Calculated properties

Ni-Cu-Al compound Ni2Cu3Al [Pm], -1.2% biaxial strain in the (001) plane; LDA; mean density of states in a window of roughly ±0.4 eV centred on EF 0.731 states/eV per atom; spin polarization near the Fermi level -28.67 %; largest atomic spin magnetic moment 0.375 Bohr magnetons
manganese platinum nitride Mn3PtN [P-4m2]; PBEsol; cell parameter a 3.851 Å; cell length c 3.814 Å; mass density 10.98 g/cc; nearest-neighbor distance averaged over all atoms 2.061 Å; shortest N nearest-neighbour distance 1.907 Å; longest N bond length in the first coordination shell 1.928 Å
zinc-blende GaAs [F-43m]; r2SCAN; G_Hill 46.14 GPa; VRH-averaged elastic modulus E 114.2 GPa; stiffness matrix element C11 116.1 GPa; stiffness matrix element C12 50.93 GPa; stiffness matrix element C44 58.25 GPa [experiment: shear modulus 46.6 GPa, Young's modulus 119 GPa (single crystal), C11 118.8 GPa (single crystal, 298 K, adiabatic), C12 53.8 GPa (cubic, single crystal), C44 59.4 GPa (at room temperature, on a single crystal)]
SnW3Se6Te2 [Pm]; PBE+D3(BJ); average Sn-site bond length (6 nearest neighbors) 2.750 Å
Bi1 Cl1 Cu1 Sb1 [P3m1], at 2 GPa; GLLB-SC; calculated bandgap 0.49 eV
zinc tin oxide ZnSnO3 [R32]; mBJ; calculated bandgap 2.83 eV [experiment: ZnSnO3 (phase not stated): band gap 3.5 eV (1e+20 carriers per cm³)]
Ge2 S5 Sb2 [Cm]; PBEsol (remark: doubtful: the gap is so narrow that the bands may be crossed or inverted); calculated minimum vertical band gap 0.093 eV
Ge2 Hf1 O8 Si1 [P2/m]; SevenNet-l3i5 (machine-learned potential); bulk modulus K 226 GPa
barium nickel arsenide BaNi2As2 [C2/m]; PET-OMat-S (machine-learned potential); volume per atom 20.4 Å^3/atom
ordered Ga1.5Al0.5O3 [Cm], +3.6% uniaxial strain along [100], other dimensions held; GFN1-xTB (tight binding); elastic strain energy 7.014 meV per atom; σ_uniaxial (tensile > 0) 5.319 GPa
potassium lutetium sulfide KLuS2 [R-3m], at 2 GPa; PBEsol; conduction-band effective mass 0.45 m_0
tungsten chromium oxide WCrO6 [P4/mmm]; PET-OMat-S (machine-learned potential) (remark: without LO-TO splitting); highest phonon wavenumber at q = 0 (without LO–TO splitting) 692 cm^-1
Ir-Co-Al compound IrCoAl2 [Fm-3m]; PBEsol; formation energy -0.76 eV per atom
ordered CuIn0.5Ga0.5O2 [P-3m1], +2% uniaxial strain along [0001]; GW (G0W0@PBEsol); calculated minimum vertical band gap 2.115 eV
NaLiO [P63/mmc]; LDA; hole effective mass (harmonic mean over directions) 1.430 m_0
Mo-Fe-In compound MoFeIn [I4mm], on the lattice of MoFeAl; PBE; net magnetization 0.33 μB per atom
C8 Si7 Zr1 [P3m1]; PET-OMat-S (machine-learned potential); stiffness matrix element C11 415.7 GPa; stiffness matrix element C12 89.46 GPa; stiffness matrix element C13 59.26 GPa; stiffness matrix element C33 465.9 GPa; stiffness matrix element C44 -90.00 GPa
anatase HfO2; SevenNet-l3i5 (machine-learned potential); formation energy -3.56 eV per atom [experiment: HfO2 (monoclinic, P21/c): formation enthalpy -1113 kJ/mol (298 K)]
ScInGa2O6 [R3]; r2SCAN; calculated bandgap 3.46 eV
InGa4As5 [Imm2], -1% biaxial strain in the (001) plane; HSE06; calculated bandgap 0.79 eV [experiment: Ga0.8In0.2As (alloy, F-43m): band gap 1.13 eV (film, 300 K, direct, epitaxial single crystal on (100) GaAs, n = 1e17 to 1e18 cm-3, electroreflectance)]
ordered Mg0.25Zn0.75S0.5Se0.5 [P3m1]; PBEsol; volume per atom 21.6 Å^3/atom
W-Mo compound W2Mo [I4/mmm]; SevenNet-0 (machine-learned potential); formation energy -0.03 eV per atom
B2 C2 Hg1 In1 [P-3m1]; PBE; mean density of states in a window of roughly ±0.2 eV centred on EF 0.321 states/eV per atom
niobium nitride Nb3N5 [Cmcm]; PBEsol; volume per atom 12.6 Å^3/atom
perovskite KZnF3, +2% uniaxial strain along [001], other dimensions held; PBEsol; calculated minimum vertical band gap 5.276 eV
titanium germanide TiGe [F-43m]; PBEsol; calculated bandgap 0.21 eV
YScAl2O6 [R3]; LDA (remark: doubtful); hole effective mass (harmonic mean over directions) 1.796 m_0
Tm-Cr-Ga compound TmCr5Ga7 [Imm2]; PBE; volume per atom 15.0 Å^3/atom
ordered Ga0.5Al0.5Sb [R3m], +2% biaxial strain in the (0001) plane, other dimensions held; PBEsol; elastic strain energy 8.655 meV per atom; mean in-plane stress σ∥ (positive = tensile) 2.338 GPa
Al1 As2 In2 N1 [P3m1]; PBE; formation energy -0.05 eV per atom
chromium iridium silicide Cr4Ir7Si6 [Im-3m]; PBE; volume per atom 14.4 Å^3/atom
WTiCN [P-3m1], -0.75% biaxial strain in the (0001) plane; PBE; DOS at EF 0.711 states/eV per atom